Calculated properties

Q: What does DFT-PBE give for zincblende gallium phosphide(1 1 0) surface (t_film = 11.5 Å)?
A: The EA is 4.1 eV.
Measurements on it find an electron affinity of 3.74 eV ((110) face, photoemission ionisation energy less the band gap).